{"compound": "fluorite-type cobalt disilicide", "method": "GGA-PBE", "volume per atom [A^3/atom]": 13, "measured": "volume = 12.87 Å³/atom (diffraction)"}
{"compound": "PtPdGe2", "space_group": "P21/m", "method": "GGA-PBEsol", "DOS within ~0.2 eV of E_F [states/eV per atom]": 0.259}